DFT results

According to r2SCAN meta-GGA, MgHf2Ta2C2 (Cm, monoclinic) has a volume per atom of 16.0 Å^3/atom. At the r2SCAN meta-GGA level, cubic sodium tungsten bronze (NaWO3) shows a volume per atom of 11.7 Å^3/atom. In the lab, it shows a volume of 11.41 Å³/atom (diffraction). According to r2SCAN+rVV10, HfGeF8 (Cccm, orthorhombic) has a volume per atom of 13.3 Å^3/atom. At the r2SCAN meta-GGA level, Sc4Mg3Ag3 (P4mm) shows a volume per atom of 20.9 Å^3/atom. According to r2SCAN meta-GGA, Mn3FeTe6 (P-31c, trigonal) has a volume per atom of 26.2 Å^3/atom. At the r2SCAN+rVV10 level, CdZnGe2As2P2 (C2, monoclinic) shows a volume per atom of 22.2 Å^3/atom. According to r2SCAN+rVV10, SbBS3 (P213, cubic) (spin polarisation off) has a volume per atom of 27.4 Å^3/atom. At the r2SCAN meta-GGA level, MgTaO (Cm, monoclinic) (spin polarisation off) shows a volume per atom of 12.5 Å^3/atom. At the r2SCAN+rVV10 level, OsWSe5 (P-1, triclinic) (spin polarisation off) shows a volume per atom of 21.4 Å^3/atom. At the r2SCAN+U+rVV10 level, TiSbO2 (C2/c, monoclinic) shows a volume per atom of 16.2 Å^3/atom. According to r2SCAN meta-GGA, Sr2InAlO5 (Ima2, orthorhombic) has a volume per atom of 14.2 Å^3/atom. At the r2SCAN+U level, Co2Mn3O8 (Pmn21, orthorhombic) shows a volume per atom of 10.1 Å^3/atom. Experimentally, it has a volume of 10.16 Å³/atom (diffraction). At the r2SCAN meta-GGA level, V12Fe5B2 (Cmmm, orthorhombic) shows a volume per atom of 12.1 Å^3/atom. At the rev-vdW-DF2 level, LuNiGa2S5 (P3m1, trigonal) shows a volume per atom of 20.5 Å^3/atom. At the r2SCAN meta-GGA level, NiPd11Tl4H3 (P4mm) shows a volume per atom of 14.1 Å^3/atom. At the DFT (PBEsol) level, Li2Ti3VN6 (C2/m) shows a volume per atom of 8.8 Å^3/atom. At the r2SCAN+U level, calcite-type chromium orthoborate shows a volume per atom of 8.7 Å^3/atom. Measurements on it find a volume of 8.59 Å³/atom (diffraction). At the r2SCAN+rVV10 level, SiSb4 (P2/c) shows a volume per atom of 28.8 Å^3/atom. At the r2SCAN meta-GGA level, Ni4Si7C (P-43m, cubic) shows a volume per atom of 12.4 Å^3/atom. At the r2SCAN meta-GGA level, Sr4Y4Mn2Fe3Zr3O24 (P21/c) shows a volume per atom of 12.2 Å^3/atom. According to r2SCAN+rVV10, Bi4O5S (P4/mmm, tetragonal) has a volume per atom of 19.8 Å^3/atom. At the r2SCAN-L level, γ-CuBr (F-43m) shows a volume per atom of 22.8 Å^3/atom. In the lab, it shows a volume of 23.03 Å³/atom (diffraction). At the r2SCAN+U+rVV10 level, CoHfSnO6 (P-31c) shows a volume per atom of 10.9 Å^3/atom. At the r2SCAN+rVV10 level, PtSb2S4 (P-3m1, trigonal) shows a volume per atom of 21.7 Å^3/atom. At the r2SCAN meta-GGA level, aluminium orthoborate (Cc, monoclinic) shows a volume per atom of 7.8 Å^3/atom. As measured, AlBO3 (R-3c) has a volume of 7.91 Å³/atom (diffraction). At the r2SCAN meta-GGA level, Sr3La2As4 (P1, triclinic) shows a volume per atom of 34.2 Å^3/atom. At the r2SCAN+rVV10 level, CoGaSe3 (R-3m) shows a volume per atom of 19.2 Å^3/atom. At the SCAN level, Ba5Mo2Tc3O15 (P63/mmc, hexagonal) shows a volume per atom of 13.4 Å^3/atom. According to r2SCAN meta-GGA, Sr2LaAlO5 (Fmmm, orthorhombic) has a volume per atom of 14.3 Å^3/atom. At the r2SCAN+rVV10 level, indium sesquiselenide (Imm2, orthorhombic) (spin polarisation off) shows a volume per atom of 29.1 Å^3/atom. Experimentally, In2Se3 (R-3m) has a volume of 27.85 Å³/atom (diffraction). At the r2SCAN meta-GGA level, NbAuSn2 (P-3, trigonal) shows a volume per atom of 22.2 Å^3/atom. According to r2SCAN+rVV10, Ga2SnO3 (P2/m, monoclinic) has a volume per atom of 13.3 Å^3/atom.